First-principles data

We ran MACE-MPA-0 (machine-learned potential) on an Al dopant on a Ge site in trigonal As2 Ge2 Te5 (space group P-3m1) (1 in 8) (remark: doubtful: it includes the strain energy of another functional's geometry) and found that its energy of substitution is -0.37 eV.

We ran MS2 on Ga5N2Sb3 (space group C2) (remark: doubtful: it includes the strain energy of another functional's geometry) and found that its formation enthalpy is -0.02 eV/atom.

We ran LDA on a (100) film of InBi (about 10 Å thick, with Sb for the outermost Bi) and found that its density of states N(E) averaged over approximately EF ± 0.2 eV is 0.354 states/eV per atom.

We ran r2SCAN on a sheet of Al5GaSe6 (remark: doubtful: it includes the strain energy of another functional's geometry) and found that its formation enthalpy is -0.81 eV/atom.

When α-quartz silicon(IV) oxide (space group P3221) is calculated with PBE, the cell parameter a is 5.022 Å, the cell length c is 5.511 Å, the density is 2.487 g/cm^3, the mean nearest-neighbour (NN) spacing is 1.626 Å and the smallest interatomic separation is 1.626 Å. In experiments on SiO2 (P3221), a = 4.913, c = 5.405 Å (α-quartz) and the density is 2.65 g/cm³ (β-quartz (low-temperature, trigonal), 298 K).

We ran PBE+D3(BJ) on a two-dimensional crystal of trigonal Pt1 S1 Te1 (space group P3m1) (4 layers) and found that its energy of cleavage is 1.09 J m-2.

When the wurtzite indium monoarsenide (11-20) surface (space group P63mc) (10.7 Å film) is calculated with r²SCAN+D3(BJ), the ionization energy is 5.25 eV. In the lab, InAs (F-43m) shows an ionisation energy of 5.31 eV (photothreshold).

We ran SevenNet-0 (machine-learned potential) on the alpha-trititanium pentaoxide (001) surface (9.7 Å film) and found that its surface energy γ is 0.95 J m-2.

When the trigonal Ba1 Mg2 Sb2 (10-11) surface (space group P-3m1) (14.9 Å film) is calculated with PBE, the electron affinity is 3.80 eV.

We ran HSE06@PBE on the rhombohedral Al1 Ga1 O3 (10-11) surface (space group R-3) (8.1 Å film) and found that its calculated bandgap is 4.59 eV. In the lab, Al1 Ga1 O3 (alloy, R-3c) shows a band gap of 6.45 eV (film, XPS energy-loss onset).

When a Ni dopant on a Si site in tetragonal As1 Cu1 Si1 Zr1 (space group P4/nmm) (25% Ni) is calculated with AM05, the density of states N(E) averaged over approximately EF ± 0.4 eV is 0.346 states/eV per atom.

We ran PET-OMat-S (machine-learned potential) on a Cu dopant on a Ni site in cubic Ni2 Sc1 (space group Fd-3m) (1 in 16) and found that its energy of substitution is 0.38 eV.

We ran CHGNet 0.3.0 (machine-learned potential) on triclinic Al6 As2 Ge1 In1 P6 (space group P1) (far pair) and found that its binding energy Eb of the defect pair (negative for attraction) is 0.004 eV.

We ran SevenNet-0 (machine-learned potential) on a neutral Pt monovacancy in a sheet of platinum disulphide (under +2% of biaxial strain in its plane, 36-atom cell, S-rich) and found that its defect formation enthalpy ΔHf is 1.80 eV.

When the monoclinic Al1 As5 Ga3 In1 (010) surface (space group Cm) (8.3 Å film) is calculated with HSE06@PBE, the calculated bandgap is 1.70 eV.

When a neutral Co monovacancy in full-Heusler Co2CrSi (32-atom cell) is calculated with LDA, the density of states N(E) averaged over approximately EF ± 0.4 eV is 0.838 states/eV per atom, the near-EF spin polarization is 58.07 %, the M_tot per cell is 28.99 μB and the maximum spin magnetic moment on a single atom is 1.902 μB.

When the trigonal S1 Se1 Zn2 (11-20) surface (space group P3m1) (7.9 Å film) is calculated with PBE+D3(BJ), the electron affinity is 3.71 eV.

When the (11-20) surface of CuPt-ordered GaAlAs2 (space group R3m) (16.0 Å film) is calculated with LDA, the ionization energy is 5.30 eV.

When a two-dimensional crystal of 3R-molybdenum(IV) selenide (space group R3m) (3 layers) is calculated with PBE (remark: doubtful), the electron affinity is 3.92 eV.

When a neutral Ge monovacancy in phenacite-type trigermanium tetranitride (28-atom cell) is calculated with PBEsol (remark: doubtful), the maximum spin magnetic moment on a single atom is 0.385 μB.

When a neutral Sn monovacancy in trigonal Ge3 Si2 Sn1 (space group P3m1) (24-atom cell, from the pure elements) is calculated with PBE, the defect formation enthalpy ΔHf is 1.68 eV.

When the orthorhombic Cd1 Mg1 O4 Zn2 (110) surface (space group Amm2) (7.7 Å film) is calculated with PBE, the mean nearest-neighbour (NN) spacing is 1.939 Å, the film thickness measured between the outermost atomic centers is 7.307 Å and the smallest interatomic separation is 1.845 Å.

We ran PBEsol on PtHg4 (space group Im-3m) and found that its cell parameter a is 6.245 Å. Experiment gives PtHg4 (Im-3m) a = 6.2 Å (diffraction).

We ran AM05 on an As dopant on a C site (site 1 of 6) in trigonal C2 Si1 Ta1 (space group P3m1) (1 in 24) and found that its density of states N(E) averaged over approximately EF ± 0.4 eV is 0.171 states/eV per atom.